Pb2CdTe3 (P-3m1); WC (remark: without LO-TO splitting); maximum zone-center phonon frequency (no LO-TO splitting): 120 1/cm
MgAgAs-type LuNiSb; PET-OMAD-S (machine-learned potential) (remark: without LO-TO splitting); maximum zone-center phonon frequency (no LO-TO splitting): 184 1/cm
antiperovskite MgCNi3, +1% biaxial strain in the (001) plane; PET-MAD-S 1.6 (machine-learned potential) (remark: without LO-TO splitting); maximum zone-center phonon frequency (no LO-TO splitting): 624 1/cm
TiTaN2 (P-6m2); r2SCAN meta-GGA (remark: without LO-TO splitting); maximum zone-center phonon frequency (no LO-TO splitting): 689 1/cm
wurtzite ZnS, at 5 GPa; DFT (PBEsol) (remark: without LO-TO splitting); maximum zone-center phonon frequency (no LO-TO splitting): 365 1/cm; vs measured: ZnS (F-43m) at ambient pressure: highest zone-centre phonon 277.5 cm⁻¹ (16 K, Raman scattering)
β′-AuZn, +1% uniaxial strain along [111], other dimensions held; DFT (PBEsol) (remark: without LO-TO splitting); maximum zone-center phonon frequency (no LO-TO splitting): 142 1/cm
anti-CdCl2-type Cs2O (R-3m), at 3 GPa; DFT (PBEsol) (remark: without LO-TO splitting); maximum zone-center phonon frequency (no LO-TO splitting): 303 1/cm
fluorite-type CoSi2, -1% uniaxial strain along [110]; r2SCAN meta-GGA (remark: without LO-TO splitting); maximum zone-center phonon frequency (no LO-TO splitting): 353 1/cm
BPSe4 (I-4); DFT (PBEsol) (remark: without LO-TO splitting); maximum zone-center phonon frequency (no LO-TO splitting): 604 1/cm
RhNiTi2 (P4/mmm); MACE-MPA-0 (machine-learned potential) (remark: without LO-TO splitting); maximum zone-center phonon frequency (no LO-TO splitting): 261 1/cm
GaAl2P3 (I-4m2); DFT (PBEsol) (remark: without LO-TO splitting); maximum zone-center phonon frequency (no LO-TO splitting): 448 1/cm
cubic Ca2Si; PET-OMAD-S (machine-learned potential) (remark: without LO-TO splitting); maximum zone-center phonon frequency (no LO-TO splitting): 222 1/cm
TaNbC2 (P4/mmm); PET-MAD-S 1.6 (machine-learned potential) (remark: without LO-TO splitting); maximum zone-center phonon frequency (no LO-TO splitting): 515 1/cm
CsCl-type LuZn; PET-OMAD-S (machine-learned potential) (remark: without LO-TO splitting); maximum zone-center phonon frequency (no LO-TO splitting): 144 1/cm
CuAl3 (Pm-3m); PET-OMAD-S (machine-learned potential) (remark: without LO-TO splitting); maximum zone-center phonon frequency (no LO-TO splitting): 328 1/cm
cubic HgF2; PET-OMAD-S (machine-learned potential) (remark: without LO-TO splitting); maximum zone-center phonon frequency (no LO-TO splitting): 230 1/cm
B2AlP2Sb (P3m1); DFT (PBEsol) (remark: without LO-TO splitting); maximum zone-center phonon frequency (no LO-TO splitting): 707 1/cm
Hf3TiN4 (P4/mmm); DFT (PBEsol) (remark: without LO-TO splitting); maximum zone-center phonon frequency (no LO-TO splitting): 656 1/cm
zircon (ZrSiO4); DFT-LDA (remark: without LO-TO splitting); maximum zone-center phonon frequency (no LO-TO splitting): 1021 1/cm; vs measured: highest zone-centre phonon 1008 cm⁻¹ (zircon, tetragonal, Raman spectroscopy)
purple plague (AuAl2) (Fm-3m), -0.8% biaxial strain in the (110) plane; PET-OMat-S (machine-learned potential) (remark: without LO-TO splitting); maximum zone-center phonon frequency (no LO-TO splitting): 241 1/cm
A15 Zr3Au (Pm-3n); PET-OMAD-S (machine-learned potential) (remark: without LO-TO splitting); maximum zone-center phonon frequency (no LO-TO splitting): 225 1/cm
MgNiP (F-43m); DFT (PBEsol) (remark: without LO-TO splitting); maximum zone-center phonon frequency (no LO-TO splitting): 325 1/cm
HfTi2N3 (I4/mmm); PET-OMAD-S (machine-learned potential) (remark: without LO-TO splitting); maximum zone-center phonon frequency (no LO-TO splitting): 599 1/cm
sphalerite-type CdTe, -2% uniaxial strain along [111]; DFT (PBEsol) (remark: without LO-TO splitting); maximum zone-center phonon frequency (no LO-TO splitting): 145 1/cm; vs measured: unstrained CdTe (F-43m): highest zone-centre phonon 141 cm⁻¹ (Raman scattering)
Sr2ZnN2 (I4/mmm), +2.25% biaxial strain in the (001) plane; DFT (PBEsol) (remark: without LO-TO splitting); maximum zone-center phonon frequency (no LO-TO splitting): 671 1/cm
Hf2Li (I4/mmm); PET-OMat-S (machine-learned potential) (remark: without LO-TO splitting); maximum zone-center phonon frequency (no LO-TO splitting): 359 1/cm
W2IrPt (Pmm2); SevenNet-l3i5 (machine-learned potential) (remark: without LO-TO splitting); maximum zone-center phonon frequency (no LO-TO splitting): 181 1/cm
BeTe (F-43m), at 6 GPa; PET-OMAD-S (machine-learned potential) (remark: without LO-TO splitting); maximum zone-center phonon frequency (no LO-TO splitting): 528 1/cm; vs measured: BeTe (F-43m): highest zone-centre phonon 461 cm⁻¹ (film, Raman scattering)
zircon-type ScAsO4 (I41/amd); DFT (PBEsol) (remark: without LO-TO splitting); maximum zone-center phonon frequency (no LO-TO splitting): 884 1/cm
TiWRuCu (P4mm); PET-OMAD-S (machine-learned potential) (remark: without LO-TO splitting); maximum zone-center phonon frequency (no LO-TO splitting): 274 1/cm
MgCaO2 (R-3m); PET-OMAD-S (machine-learned potential) (remark: without LO-TO splitting); maximum zone-center phonon frequency (no LO-TO splitting): 512 1/cm
PdS (P63/mmc); DFT-LDA (remark: without LO-TO splitting); maximum zone-center phonon frequency (no LO-TO splitting): 227 1/cm; vs measured: PdS (tetragonal PdS, P42/m): highest zone-centre phonon 400.1 cm⁻¹ (ceramic, 10 K, Raman scattering)